{"formula": "tetragonal VCaO2H", "sg": "P4/mmm", "xc": "DFT (PBEsol)", "remark": "not the ground state; doubtful", "volume [Å³/atom]": 10.0}
{"formula": "Ba2Ir2CoRhB4", "sg": "C222", "xc": "DFT (PBEsol)", "volume [Å³/atom]": 16.6}
{"formula": "cubic perovskite SrSiO3", "case": "10 GPa", "xc": "BLYP", "volume [Å³/atom]": 9.9, "experimental value": "SrSiO3 (C2/c) at ambient pressure: volume 14.92 Å³/atom (293 K, diffraction)"}
{"formula": "MgCaO2", "sg": "R-3m", "xc": "DFT (PBEsol)", "volume [Å³/atom]": 11.4}